Calculated properties

When a sheet of WSeTe is calculated with HSEsol, the computed energy band gap is 1.9 eV. We ran PBE on orthorhombic Ti2TaVO8 in Pmm2 and found that its computed energy band gap is 0.0 eV. When In2Ga3AlAsP5 in P1 is calculated with HSE06@PBE, the computed energy band gap is 1.9 eV. When the (0001) facet of trigonal Rh3Si2 in P-3m1 (film 10.1 angstroms in thickness) is calculated with optB88-vdW, the computed energy band gap is 0.0 eV. When the (010) facet of orthorhombic ZrNiSi2 in Pmn2_1 (film 17.2 angstroms in thickness) is calculated with PW91, the computed energy band gap is 0.0 eV. When tetragonal WNbSi4 in I4_1/amd is calculated with r2SCAN, the computed energy band gap is 0.0 eV. We ran r2SCAN on monoclinic CuInW2O8 in C2/c and found that its computed energy band gap is 0.8 eV. When the (110) facet of cubic Li3As in Fm-3m (film 6.5 angstroms in thickness) is calculated with PBE+D3(BJ), the computed energy band gap is 0.7 eV. We ran PBE0@PBE on 3C-GaP and found that its computed energy band gap is 3.0 eV. In the lab, it shows a band gap of 2.24 eV (p-type). When the (11-20) surface of wurtzite AlN in P63mc (9.4 Å film) is calculated with PBE0@PBE, the computed energy band gap is 4.9 eV. Measurements on bulk AlN (adamantine, P63mc) find a band gap of 6.2 eV (300 K). We ran LDA on rhombohedral MoW3S8 in R3m and found that its computed energy band gap is 0.9 eV. When Mo0.25W0.75S2 (R3m) is measured, the band gap is 2.27 eV (nanostructure, 1 layer, 295 K, scanning tunnelling spectroscopy). We ran PBE on the (010) facet of monoclinic HfGeN2O in Cc (film 12.5 angstroms in thickness) and found that its computed energy band gap is 1.7 eV.